First-principles data

crystal	space group	system	experiment	method	remark	result
Cd3I4BrCl	Pmmn	-	-	r²SCAN+rVV10	-	volume 33.0 Å³ per atom
Cu2Be	I4/mmm	-	-	r2SCAN	-	magnetic moment 0.00 μB per atom
NaBa2HF6	C2/m	-	-	a learned potential, which relaxed it where DFT didn't	-	volume, as a learned potential alone relaxes it 16.70 Å³ per atom; formation energy, as a learned potential alone relaxes it -3.403 eV per atom; energy above rivals, as a learned potential alone relaxes it 81 meV per atom
KSnBiAs2	P3m1	-	-	r²SCAN+rVV10	-	density 5.73 g/cm³; energy above competing phases 19 meV/atom; cohesive energy 2.93 eV/atom
NaNb2S4	Pmm2	-	-	r²SCAN+rVV10	-	magnetic moment 0.00 μB per atom
Cs2AuCl6	Cmmm	-	-	rev-vdW-DF2	-	formation energy -1.21 eV per atom
dicalcium nitride	I41/amd	-	-	r2SCAN	-	density 2.33 g/cm³; cohesive energy 3.79 eV/atom; states at Fermi level 0.26 per eV per atom
AlO(NO3)	P21/m	-	-	r²SCAN+rVV10	-	magnetic moment 0.00 μB per atom
Th2SnON	I-4m2	-	-	phonons alone in r²SCAN, at 300 K	-	mean free path of electrons at 300 K in r2SCAN 6.2 nm
Rb4BaAs2Se	I4/mcm	-	-	r²SCAN+rVV10	-	energy above competing phases 75 meV/atom
Ho2TlGe2	P4/mbm	-	-	a learned potential, quasi-harmonic to first order, on a structure that the potential relaxed and DFT didn't	-	mean linear thermal expansion at 300 K by a learned potential 14.8 10⁻⁶/K; mean Grüneisen parameter at 300 K by a learned potential 1.81; thermal pressure coefficient at 300 K by a learned potential 3.22 MPa/K; thermal expansion along a at 300 K by a learned potential 20.7 10⁻⁶/K; thermal expansion along b at 300 K by a learned potential 20.7 10⁻⁶/K; thermal expansion along c at 300 K by a learned potential 2.9 10⁻⁶/K
half-Heusler hafnium nickel tin	F-43m	-	volume = 18.77 Å³/atom (diffraction)	r2SCAN	-	volume 18.7 Å³ per atom
potassium magnesium carbonate	R-3m	-	-	HSE06	-	electronic permittivity 2.39; lowest optical vibration at Γ 71 cm⁻¹; highest vibration at Γ, with the longitudinal shift 1609 cm⁻¹
Zr5Ti9S28	C2/m	-	-	r²SCAN+rVV10	-	formation energy -1.60 eV per atom
HfSeS	F-43m	-	-	r²SCAN+rVV10	-	density-of-states mass of the electrons 0.497 mₑ; electron mass in the lightest direction 0.33 mₑ; electron mass in the heaviest direction 0.332 mₑ; electrons' distance to the next band at their edge 0.00 eV; density-of-states mass of the holes 1.434 mₑ; hole mass in the lightest direction 0.71 mₑ
MgIn2Sn2	C2/m	-	-	r2SCAN	-	density 6.42 g/cm³; energy above competing phases 114 meV/atom; cohesive energy 2.57 eV/atom; states at Fermi level 0.44 per eV per atom
MgRhSb	F-43m	-	-	PBEsol	-	logarithmic mean energy of the phonons that couple 12.3 meV; London penetration depth without defects 36 nm; coherence length without defects 1138 nm; product of λ and the phonons' mean square energy 112 meV²
Th3ScSn3Bi	R3m	-	-	r2SCAN	-	magnetic moment 0.00 μB per atom
PbSc2Zr2O6	I4/mmm	-	-	r2SCAN	-	share of sunlight that a flat surface absorbs 58 %; transmittance of daylight through a film 200 nm thick 6 %
Ca2Ni(CN2)N	P4/mbm	-	-	r²SCAN+rVV10	-	formation energy -0.67 eV per atom
Na4Bi2Te	P4/mmm	-	-	optB86b-vdW	-	theoretical band gap 0.00 eV
Ag2PbBr4	C2/m	-	-	r2SCAN	-	magnetic moment 0.00 μB per atom
ZnAlSbSe	Pmn21	-	-	a calculation of effective masses (r²SCAN on HSE06's structure, without spin-orbit coupling)	-	hole mass in the lightest direction 0.13 mₑ; hole mass in the heaviest direction 1.87 mₑ; holes' distance to the next band at their edge 0.48 eV; electrons' least distance to the next band, among the states near their edge 0.35 eV; holes' least distance to the next band, among the states near their edge 0.40 eV; mean mass of the heavier carrier in r2SCAN 0.31 mₑ
Li2AgAu	Fm-3m	-	-	r2SCAN	-	resistivity at 300 K of a square wire 8 nm wide in r2SCAN 19.2 μΩ cm
LiPtAs	F-43m	-	-	r²SCAN, for the best-conducting or the mean polarisation	above a zero of ε1 at 2.95 eV that is too damped to count	energy of the lowest plasmon for the best-conducting or the mean polarisation 3.94 eV
InTeBr	P21/c	-	-	derived from perturbation theory for the dielectric response (r²SCAN)	-	birefringence within the layers 0.037
Cs2As2N	Fmmm	-	-	PBE	-	volume 36.4 Å³ per atom
LiGaAl	Cmcm	-	-	r2SCAN	-	width of the hyperbolic range of photon energy 0.00 eV; chroma C* 9; lightness L* 84; redness a* -3; yellowness b* -9; least plasma energy over polarisations 7.10 eV
TlSbPo2	R-3m	-	-	r²SCAN+rVV10	-	magnetic moment 0.00 μB per atom
Cs3S4I9	P2	gap: HSE06, wavelength: 589, thickness: 500	-	r²SCAN+rVV10 with independent particles and HSE06's gap, at 589 nm	-	refractive index at 589 nm, if that lies below the direct gap 2.40; birefringence at 589 nm, if that lies below the direct gap 0.896
AuSiP	P63mc	-	-	HSE06	-	theoretical least direct gap 1.65 eV; density 6.96 g/cm³; energy above competing phases -103 meV/atom
beryllium silicon nitride	Pmc21	-	BeSiN2 (wurtzite, P63mc): density = 3.24 g/cm³ (X-ray density)	r2SCAN	-	density 3.26 g/cm³; energy above competing phases -139 meV/atom; cohesive energy 5.91 eV/atom